First-principles data

According to r2SCAN meta-GGA, Ca2MgPt2 [Immm] has a volume per atom of 22.0 Å³ per atom.
According to r2SCAN meta-GGA, SnGe2 [Cmcm] has a volume per atom of 26.7 Å³ per atom.
At the DFT (PBEsol) level, TbTlSe2 [R-3m] shows a volume per atom of 28.0 Å³ per atom.
At the MACE-MPA-0 (machine-learned potential) level, AuAsO4 [I-4] shows a volume per atom of 14.7 Å³ per atom.
According to MACE-MPA-0 (machine-learned potential), Mg4Rh8Al3Si [Pm-3m] has a volume per atom of 14.1 Å³ per atom.
According to r2SCAN meta-GGA, In2GaSbP2 [C2/m] has a volume per atom of 21.7 Å³ per atom.
At the mBEEF level, CoMg3In [P4/mmm] shows a volume per atom of 21.9 Å³ per atom.
According to HSEsol, HgAlBSnO6 [R3] has a volume per atom of 11.6 Å³ per atom.
At the r2SCAN meta-GGA level, LaYAgAl [F-43m] shows a volume per atom of 26.3 Å³ per atom.
According to SevenNet-l3i5 (machine-learned potential), BaSe2S [P-421m] has a volume per atom of 28.3 Å³ per atom.
At the r2SCAN meta-GGA level, Sr2SnO4 [Fddd] shows a volume per atom of 17.7 Å³ per atom.
At the DFT (PBEsol) level, Sc2Cu2Sn [Cmmm] shows a volume per atom of 17.7 Å³ per atom.
At the r2SCAN meta-GGA level, zinc-blende MgSe [F-43m] shows a volume per atom of 26.2 Å³ per atom.
According to r2SCAN meta-GGA, ZrPt8 [I4/mmm] has a volume per atom of 15.7 Å³ per atom.
At the DFT (PBEsol) level, BaAl2Te4 [P4/nbm] shows a volume per atom of 33.9 Å³ per atom. When it is measured, the volume is 34.77 Å³/atom (diffraction).
At the rev-vdW-DF2 level, SnO [Pca21] shows a volume per atom of 19.5 Å³ per atom. Measurements on SnO (P4/nmm) find a volume of 17.48 Å³/atom (diffraction).
At the DFT (PBEsol) level, Ca3Hf2TiIr3Ga3 [Imm2] shows a volume per atom of 17.0 Å³ per atom.
At the DFT-LDA level, MgCd2Se2Te [Cmc21] shows a volume per atom of 28.3 Å³ per atom.
At the DFT (PBEsol) level, NbPd [P4/mmm] shows a volume per atom of 15.7 Å³ per atom.
According to DFT (PBEsol), CaBi2O4 [C2/m] has a volume per atom of 17.1 Å³ per atom.
At the MACE-MPA-0 (machine-learned potential) level, TiVZn4 [P4/mmm] shows a volume per atom of 14.4 Å³ per atom.
At the MACE-MPA-0 (machine-learned potential) level, VCu7Ru [Imm2] shows a volume per atom of 12.5 Å³ per atom.
At the DFT (PBEsol) level, Cs5CuBi2 [R-3m] shows a volume per atom of 44.5 Å³ per atom.
At the DFT (PBEsol) level, PdAuAgIn [I-4m2] shows a volume per atom of 16.9 Å³ per atom.